LDA gives RbCuAlN2 (space group P-4m2) (+1% biaxial strain in the (001) plane, other dimensions held) a magnetization M of 0.2 μB per atom.
PBEsol gives GaAlP2 (space group R3m) (+3.6% biaxial strain in the (0001) plane) a unit cell dimension a of 3.996 Å, a cell length c of 18.57 Å, a volumetric mass density of 3.078 g/cm3, a ⟨dNN⟩ of 2.368 Å, a shortest Ga nearest-neighbour distance of 2.367 Å and a longest Ga bond length in the first coordination shell of 2.421 Å.
PBEsol gives PbSi3C2Ge2 (space group Pm, #6) (-1% uniaxial strain along [001]) a mean density of states in a window of roughly ±0.4 eV centred on EF of 0.209 states/eV per atom.
r2SCAN+rVV10 predicts that SnSSe (space group P-6m2, #187) (on the lattice of TiSSe) has a mean density of states in a window of roughly ±0.2 eV centred on EF of 0.360 states/eV per atom.
PBEsol predicts that Pb2ZrHfO6 (space group Fm-3m, #225) has an electron effective mass m* of 0.26 mₑ.
As measured, ZnS (F-43m) at ambient pressure has a static permittivity of 8.32 (experimental value quoted from earlier work). PBEsol gives 15R-ZnS (at 6 GPa) a static dielectric constant ε0 of 8.
PBEsol gives Sr2TiNbO6 (space group Fm-3m, #225) a mean density of states in a window of roughly ±0.2 eV centred on EF of 0.203 states/eV per atom.
SCAN gives CaPbTi2O6 (space group I-42m) (remark: doubtful) a hole effective mass (harmonic mean over directions) of 1.334 mₑ.
PBE gives spinel ZnCr2S4 (-0.5% uniaxial strain along [001]) (remark: without LO-TO splitting) a highest optical phonon frequency at Γ of 367 cm^-1.
TPSS gives HfNi2 (space group I4/mmm) a mean density of states in a window of roughly ±0.2 eV centred on EF of 0.744 states/eV per atom and a Fermi velocity averaged over the Fermi surface of 3.432 10⁵ m/s.
Experiment gives Ga4GeO8 (C2/m) a volume of 10.84 Å³/atom (diffraction). PBE+D3(BJ) predicts that α-Ga4GeO8 has a cell volume per atom of 11 Å3/atom.
When VN (NaCl type, Fm-3m) is measured, the density is 6.102 g/cm³ (X-ray density). PBE predicts that WC-type VN (space group P-6m2) has a volumetric mass density of 6.274 g/cm3, a ⟨dNN⟩ of 2.062 Å, a unit cell dimension a of 2.739 Å, a cell length c of 2.645 Å and an average distance from the V site to its 6 nearest neighbors of 2.062 Å.
PBEsol gives a 2D form of ordered PbS0.5Se0.5 (+2% uniaxial strain in its plane, at right angles to a shortest lattice vector) (remark: doubtful) an E_strained − E_unstrained of 1.891 meV atom⁻¹ and a uniaxial stress (tension positive) of 0.659 N/m.
In experiments on NaCrSe2 (R-3m), the saturation moment per atom is 0.75 μB (single crystal, in a saturating field, 2 K, SQUID magnetometry). HSE06 gives NaCrSe2 (space group R-3m, #166) a magnetization M of 0.8 μB per atom.
rev-vdW-DF2 gives CdSnBr4 (space group C2/m, #12) a volumetric mass density of 4.811 g/cm3, a ⟨dNN⟩ of 2.846 Å, a unit cell dimension a of 12.82 Å, a b-axis length of 4.128 Å, a cell length c of 7.323 Å and a β (conventional cell) of 101.3 deg.
PBEsol predicts that MgGa2GeN4 (space group I-4) (+3% biaxial strain in the (110) plane, other dimensions held) has an E_strained − E_unstrained of 25.99 meV atom⁻¹ and a direction-averaged in-plane stress σip (positive for tension) of 11.29 GPa.